Computed values

Sc2TiO5 (Cmcm) / rigid-ion Morse (force field) / volume 13 Å³ per atom
Hf2Zr2NbS10 (P3m1), at p = 1 GPa / r²SCAN+D3(BJ) / lattice constant a 3.578 Å / lattice constant c 28.70 Å / density 4.974 g/cm³ / mean distance to the nearest neighbour 2.528 Å / shortest distance from Nb to its first shell of neighbours 2.512 Å / longest distance from Nb to its first shell of neighbours 2.512 Å
Sr2CoAuIn4 (Amm2) / r²SCAN+rVV10 / volume 24 Å³ per atom
Sc2Pd2Pb (P4/mbm), (110)-plane biaxial strain: -3% / PET-OMAD-S (machine-learned potential) / energy relative to the unstrained cell 15.53 meV/atom / mean in-plane stress, positive in tension -4.567 GPa
Y4AgAuZn2 (Pmm2) / r²SCAN / formation energy -0.5 eV per atom
RuCu5Al4 (P3m1) / HISS / net magnetic moment 0.1 μB per atom
BaEuAg2Cu2Ge4 (C222) / SevenNet-0 (machine-learned potential) / formation energy -0.4 eV per atom
Mg4PbSiO8 (P3m1) / PBEsol / formation energy -2.3 eV per atom
CaB2O4 (Cccm) / DD-r²SCANH / calculated band gap 9.2 eV
Li7Cu (Cmmm) / HSE06 (remark: doubtful: the k-mesh, or the interpolation on it, may be too coarse) / density of states within about 0.2 eV of the Fermi level 0.374 states/eV per atom
CrSe (chromium monoselenide) (P6_3/mmc) / r²SCAN / net magnetic moment 2.0 μB per atom
TiNiSi-type MnCoSi, (001)-plane biaxial strain: +1% / optB88-vdW / density of states within about 0.4 eV of the Fermi level 0.713 states/eV per atom / spin polarisation near the Fermi level -19.90 % / largest spin moment on one atom 2.841 μB [experiment: unstrained MnCoSi (Pnma): ordered moment = 2.2 μB (powder, for Mn, neutron diffraction)]
RhPt5Ni4 (P4/mmm) / r²SCAN / volume 13 Å³ per atom
Ti2PBi (P63/mmc) / MS2 / density of states within about 0.2 eV of the Fermi level 0.374 states/eV per atom
MnScSb2 (P-3m1) / r²SCAN / volume 24 Å³ per atom
SrAuSn2 (Cmcm) / PBEsol / formation energy -0.6 eV per atom
Y4SiGeSe2 (Cmmm) / PET-OMat-S (machine-learned potential) / shear modulus (Hill average) 39.15 GPa / Young's modulus (Hill average) 98.89 GPa / Poisson's ratio (Hill average) 0.263 / longitudinal speed of sound in a polycrystal 4.845 km/s / transverse speed of sound in a polycrystal 2.748 km/s / elastic Debye temperature 312.8 K
SrFeCr2O8 (P-3m1) / LDA / density of states within about 0.4 eV of the Fermi level 0.266 states/eV per atom / spin polarisation near the Fermi level -98.41 % / largest spin moment on one atom 3.494 μB
Nb5Si3 (I4/mcm), +3% uniaxial strain along [100], other dimensions held / r²SCAN / mean distance to the nearest neighbour 2.585 Å / shortest distance from Si to its first shell of neighbours 2.430 Å / longest distance from Si to its first shell of neighbours 2.971 Å
Y4CoIrPd (P2/m) / LDA / density of states within about 0.4 eV of the Fermi level 0.605 states/eV per atom
SiI3 (disilicon hexaiodide) (R-3) / LDA / volume 37 Å³ per atom [experiment: volume = 40.90 Å³/atom (173 K, diffraction)]
Pb3Mg2Se5 (R-3m), (11-20)-plane biaxial strain: -1% / HSE06 / volume 25 Å³ per atom
C5H5NTe3 (P-1), at p = 4.5 GPa / HSE06+D3(BJ) / calculated smallest direct gap 0.691 eV
TiSn3SSe7 (Pm) / r²SCAN+D3(BJ) / lattice constant a 6.544 Å / lattice constant b 3.749 Å / lattice constant c 12.19 Å / density 5.490 g/cm³ / mean distance to the nearest neighbour 2.620 Å / β of the conventional cell 90.48 °